[DFT-PBE] SnSSe, 2D sheet, in the TiSSe lattice: calculated bandgap = 0.27 eV
[HSE06@PBE] moschelite (HgI) in I4/mmm: calculated bandgap = 2.19 eV [observed: band gap = 2.37 eV (at 300 K, by optical absorption, on a single crystal)]
[DFT-PBEsol] Ge3SSeTe in P3m1: calculated bandgap = 0.32 eV
[PBE+D3(BJ)] PbSnO2 in P4mm: calculated bandgap = 0.60 eV
[DFT-PBE] hcp Ru in P63/mmc, -3% biaxial strain in the (10-10) plane: calculated bandgap = 0.00 eV [observed: unstrained Ru (hexagonal, P63/mmc): band gap = 0 eV (a metal, no gap)]
[DFT-PBE] monoclinic PdNi3Ge4 in Pm, -3% [100] uniaxial strain, lateral dimensions fixed: calculated bandgap = 0.00 eV
[PBE+D3(BJ)] monoclinic In2GaAlO6 in Cm: calculated bandgap = 1.48 eV
[HSEsol] trigonal ordered Ge0.75Si0.25 in P3m1: calculated bandgap = 0.55 eV